DFT results

According to DFT-PBE, CrFeNi2P2 (P-62m) (biaxially strained by +3% in the (0001) plane) has a volume of 11.6 Å³ per atom.
According to DFT-r2SCAN, a freestanding sheet of WMoS4 has a calculated band gap of 1.94 eV.
According to DFT-PBE, ScPb2SbO6 (Imm2) (biaxially strained by -1.6% in the (100) plane) has a lattice constant a of 5.836 Å, a lattice constant b of 8.056 Å, a lattice constant c of 5.795 Å, a density of 8.254 g/cm³, a mean distance to the nearest neighbour of 2.095 Å and a shortest distance from Sb to its first shell of neighbours of 1.980 Å.
According to DFT-PBEsol, InGa3Al2P6 (P-4m2) (-2% biaxial strain in the (110) plane) has an energy relative to the unstrained cell of 7.020 meV/atom and a mean in-plane stress, positive in tension of -2.676 GPa.
According to DFT-PBE, CoWP (Pnma) (external pressure of 12 GPa) has a density of states within about 0.4 eV of the Fermi level of 0.614 states/eV per atom.
According to PBEsol+D3(BJ), wurtzite InP (P6_3mc) has a volume of 24.6 Å³ per atom. Measurements on InP (F-43m) find a volume of 25.41 Å³/atom (diffraction).
At the r2SCAN+rVV10 level, ScGa2AlO6 (P-6m2) shows a bulk modulus of 203 GPa.
At the rigid-ion Morse (force field) level, Mg7ZnO8 (P2/m) (+3% biaxial strain in the (010) plane) shows a volume of 9.9 Å³ per atom.